Simulation summary

According to MACE-MPA-0 (machine-learned potential), LiTaO3 (space group R-3c) has an average volume per atom of 11.0 Å^3/atom. In the lab, LiTaO3 (R3c) shows a volume of 10.57 Å³/atom (293 K, diffraction).
According to optB88-vdW, PdPtGe2 (space group Pmc21) (1 + 1 superlattice) has an average volume per atom of 17.1 Å^3/atom.
According to MACE-MPA-0 (machine-learned potential), Sn₂GeSiO₈ (space group Cmmm) has an average volume per atom of 10.6 Å^3/atom.
According to rev-vdW-DF2, CdHgZn2Se2Te2 (space group Pmm2) (1 + 1 superlattice) has an average volume per atom of 29.6 Å^3/atom.
At the rVV10 level, Sn₂Ge₂Se₂TeS (space group Pm) (superlattice, 1/1 stacking) shows an average volume per atom of 27.4 Å^3/atom.
At the MACE-MPA-0+D3(BJ) (machine-learned potential) level, GaP shows an average volume per atom of 20.2 Å^3/atom. In the lab, it shows a volume of 20.24 Å³/atom (diffraction).
According to r2SCAN, Ta₂TiHfN₄ (space group P2/m) has an average volume per atom of 10.6 Å^3/atom.
According to PET-OMat-S (machine-learned potential), ordered NiSe₀.₅S₀.₅ (space group R3m) (superlattice, 1/1 stacking) has an average volume per atom of 14.9 Å^3/atom.
According to r²SCAN+D4, AgLi (space group R3̄m) (superlattice, 1/1 stacking) has an average volume per atom of 15.9 Å^3/atom. When AgLi (Pm-3m) is measured, the volume is 15.90 Å³/atom (diffraction).
At the EAM (force field) level, Ni₂Pt₄CoFe (space group Pmmm) (superlattice, 1/1 stacking) shows an average volume per atom of 12.7 Å^3/atom.
At the PBEsol level, Co₃Si₂ (space group P6̄m2) shows an average volume per atom of 11.5 Å^3/atom.
At the PBE level, SnPbSTe (space group Pm) (3 + 3 superlattice) shows an average volume per atom of 32.3 Å^3/atom.
At the PBE level, MnRuO3 (space group R3c) shows an average volume per atom of 10.3 Å^3/atom.
According to PET-OMat-S (machine-learned potential), CuPt-type GaSb₀.₅As₀.₅ has an average volume per atom of 26.9 Å^3/atom.
At the GFN1-xTB (tight binding) level, ordered AlAs₀.₅P₀.₅ (space group P4̄m2) shows an average volume per atom of 21.5 Å^3/atom.
According to PET-MAD-S 1.6 (machine-learned potential), ordered Mg₀.₅Zn₀.₅O (space group P4̄m2) (superlattice, 3/3 stacking) has an average volume per atom of 11.8 Å^3/atom.
According to WC, Mg₃CdSe₂S₂ (space group Cm) (superlattice, 1/1 stacking) has an average volume per atom of 25.4 Å^3/atom.
According to PBEsol, La2AlGaO6 (space group P4/mmm) (1 + 1 superlattice) has an average volume per atom of 11.2 Å^3/atom.
At the LDA level, SnGe3S2Se2 (space group Pm) shows an average volume per atom of 21.1 Å^3/atom.
At the PET-OMat-S (machine-learned potential) level, Cu₂Au (space group P3̄m1) shows an average volume per atom of 14.2 Å^3/atom.
According to PBEsol, TaNbPb2S4 (space group P-3m1) (2 + 2 superlattice) has an average volume per atom of 21.2 Å^3/atom.
At the PBEsol level, C15 HfV2 (space group Fd-3m) shows an average volume per atom of 15.7 Å^3/atom. When it is measured, the volume is 16.97 Å³/atom (diffraction).
At the PET-OMAD-S (machine-learned potential) level, AgPt (space group Pmmm) (3 + 3 superlattice) shows an average volume per atom of 15.7 Å^3/atom.
At the PET-MAD-S 1.6 (machine-learned potential) level, TiGeO₄ (space group I4̄m2) (superlattice, 1/1 stacking) shows an average volume per atom of 11.0 Å^3/atom.
At the PET-OMat-S (machine-learned potential) level, SiGe (space group Pmma) (2 + 2 superlattice) shows an average volume per atom of 21.9 Å^3/atom.
At the r2SCAN level, Al3Au (space group I4/mmm) shows an average volume per atom of 16.1 Å^3/atom.
At the r2SCAN level, Zr₃HfC₂N₂ (space group Cmmm) (superlattice, 1/1 stacking) shows an average volume per atom of 12.4 Å^3/atom.
According to SevenNet-l3i5 (machine-learned potential), anatase HfO₂ has an average volume per atom of 14.2 Å^3/atom. When HfO2 (P21/c) is measured, the volume is 11.53 Å³/atom (diffraction).
At the PBE+D3 level, Ga₂InPSb₂ (space group P3m1) shows an average volume per atom of 28.6 Å^3/atom.
At the MACE-MPA-0 (machine-learned potential) level, AlPtHf₂ (space group Pmmm) shows an average volume per atom of 18.4 Å^3/atom.
At the PBEsol level, Li2SrNb2O7 (space group I4/mmm) shows an average volume per atom of 11.7 Å^3/atom. In the lab, it shows a volume of 11.76 Å³/atom (diffraction).
At the PBE+D3 level, Na₂SiO₃ (space group Cmc2₁) shows an average volume per atom of 12.9 Å^3/atom. As measured, Na2SiO3 (Cmc21) has a volume of 12.58 Å³/atom (diffraction).